DFT results

With r²SCAN, we obtain for a Bi-for-Te substitution (Bi_Te) (site 5 of 5) in ordered ZnSe₀.₃₇₅Te₀.₆₂₅ in Cm, No. 8 (20% Bi) an a of 28.95 Å, a b of 4.098 Å, a c-axis length of 7.398 Å, a mean dopant-site bond length (CN = 4) of 2.706 Å and an atomic volume change ΔΩ/Ω_0 of 0.635 %. With r²SCAN, we obtain for Mo1 Zn4 Zr1 in F4̄3m, No. 216 an a of 7.104 Å. With r²SCAN, we obtain for a W-for-Ti substitution (W_Ti) in C1 Ge1 Ti2 in R3̄m, No. 166 (1 in 14) an a of 3.087 Å, a c-axis length of 19.49 Å, a mean dopant-site bond length (CN = 3) of 2.092 Å and an atomic volume change ΔΩ/Ω_0 of -0.157 %. Calculations on a Ge-for-Sn substitution (Ge_Sn) in antiperovskite Ca₃SnO (1 in 8) with r²SCAN yield an a of 4.805 Å, a mean dopant-site bond length (CN = 12) of 3.367 Å and an atomic volume change ΔΩ/Ω_0 of -0.856 %. Calculations on c-Zr₃N₄ with GGA-PBEsol yield an a of 6.703 Å. In the lab, it shows a = 6.74 Å (cubic (c-Zr3N4)). Calculations on Nb substituting for Mo in MoIr3 in P63/mmc (16.7% Nb) with r²SCAN yield an a of 5.510 Å, a c-axis length of 4.398 Å, a mean dopant-site bond length (CN = 12) of 2.751 Å and an atomic volume change ΔΩ/Ω_0 of 0.484 %. Calculations on a Te-for-Br substitution (Te_Br) (site 1 of 2) in Ag1 Br6 Na2 Sb1 in R3, No. 146 (1 in 24) with r²SCAN yield an a of 7.295 Å, a c-axis length of 19.73 Å, a mean dopant-site bond length (CN = 4) of 3.029 Å and an atomic volume change ΔΩ/Ω_0 of 1.033 %. Calculations on pyroxene-type BiGaO₃ with HSE yield an a of 5.440 Å, a b of 5.124 Å and a c-axis length of 10.06 Å. As measured, it has a = 5.416, b = 5.133, c = 9.937 Å (time-of-flight neutron powder diffraction, on the paper's own axes). With GGA-PBEsol, we obtain for Fe6 Ga6 Y1 in Immm, No. 71 an a of 4.953 Å, a b of 8.358 Å and a c-axis length of 8.525 Å. With r²SCAN, we obtain for Ag4SnSe5 in I4/m an a of 8.887 Å and a c-axis length of 5.519 Å. Calculations on a F-for-O substitution (F_O) (1-fold site) in In1 Mo2 O8 Rb1 in P3̄m1, No. 164 (1 in 24) with r²SCAN yield an a of 5.846 Å, a c-axis length of 7.625 Å, a mean shortest interatomic distance from the doping site of 1.924 Å and an atomic volume change ΔΩ/Ω_0 of 0.471 %. With HSE, we obtain for a Ni-for-Sn substitution (Ni_Sn) in orthorhombic Cd₂SnO₄ (1 in 4) an a of 5.537 Å, a b of 9.887 Å, a c-axis length of 3.139 Å, a mean dopant-site bond length (CN = 6) of 1.911 Å and an atomic volume change ΔΩ/Ω_0 of -3.076 %. Calculations on Cd1 Ge2 Na6 in C2/m, No. 12 with r²SCAN yield an a of 10.04 Å, a b of 5.191 Å and a c-axis length of 9.166 Å. Calculations on a Ti-for-In substitution (Ti_In) in Bi2Te3-type In₂Te₃ in R3̄m, No. 166 (1 in 14) with r2SCAN+D3(BJ) yield an a of 4.240 Å, a c-axis length of 29.95 Å, a mean dopant-site bond length (CN = 6) of 2.829 Å and an atomic volume change ΔΩ/Ω_0 of 0.738 %. Calculations on an O-for-N substitution (O_N) (next to 6 Ti) in Al1 N3 Ti2 V2 in P6₃/mmc, No. 194 (5.56% O) with r²SCAN yield an a of 2.939 Å, a c-axis length of 22.82 Å, a mean dopant-site bond length (CN = 6) of 2.191 Å and an atomic volume change ΔΩ/Ω_0 of 0.179 %. Calculations on a Ga-for-Si substitution (Ga_Si) (next to 1 Si, 5 Ti and 3 Zr) in Si4 Ti3 Zr2 in P2₁/c, No. 14 (1 in 16) with r²SCAN yield an a of 6.830 Å, a b of 6.836 Å, a c-axis length of 6.649 Å, a mean dopant-site bond length (CN = 9) of 2.685 Å and an atomic volume change ΔΩ/Ω_0 of 0.498 %. Calculations on a Sn-for-Ga substitution (Sn_Ga) in Ga2 Pd1 Y1 in Cmcm, No. 63 (1 in 16) with r²SCAN yield an a of 4.414 Å, a b of 10.16 Å, a c-axis length of 6.623 Å, a mean dopant-site bond length (CN = 5) of 2.733 Å and an atomic volume change ΔΩ/Ω_0 of 1.280 %. With r²SCAN, we obtain for a Sb-for-Pb substitution (Sb_Pb) in a sheet of At1 F1 Pb1 (1 in 8) an a of 4.260 Å, a vertical height h between the lowest and highest atoms of 6.522 Å, a mean dopant-site bond length (CN = 4) of 3.098 Å and a relative change in area per atom of 1.045 %. With r2SCAN+D3(BJ), we obtain for I substituting for Se (3-fold site) in rhombohedral Bi2Se3 in R-3m (1 in 21) an a of 4.187 Å, a c-axis length of 29.45 Å, a mean dopant-site bond length (CN = 3) of 3.198 Å and an atomic volume change ΔΩ/Ω_0 of 2.336 %. Calculations on a Sb-for-Te substitution (Sb_Te) in Cd1 Fr2 Te2 in Ibam, No. 72 (1 in 12) with HSE yield an a of 8.143 Å, a b of 15.77 Å, a c-axis length of 7.557 Å, a mean dopant-site bond length (CN = 2) of 2.869 Å and an atomic volume change ΔΩ/Ω_0 of 0.328 %. Calculations on a Cu-for-Ag substitution (Cu_Ag) in Ag1 Al1 Y1 in P3m1, No. 156 (1 in 18) with r²SCAN yield an a of 4.597 Å, a c-axis length of 7.053 Å, a mean dopant-site bond length (CN = 3) of 2.586 Å and an atomic volume change ΔΩ/Ω_0 of -0.468 %. With r²SCAN, we obtain for Fe1 Ni2 Pt1 in I4/mmm, No. 139 an a of 3.663 Å and a c-axis length of 21.89 Å. Calculations on Al substituting for Pb (site 1 of 3) in SrPb3Ti4O12 in Amm2 (1 in 6) with r²SCAN yield an a of 7.703 Å, a b of 7.667 Å, a c-axis length of 8.874 Å, a mean dopant-site bond length (CN = 4) of 1.795 Å and an atomic volume change ΔΩ/Ω_0 of 1.726 %. With r²SCAN, we obtain for a Rh-for-W substitution (Rh_W) in scheelite-type CaWO₄ (12.5% Rh) an a of 5.233 Å, a c-axis length of 11.38 Å, a mean dopant-site bond length (CN = 4) of 1.794 Å and an atomic volume change ΔΩ/Ω_0 of -0.061 %.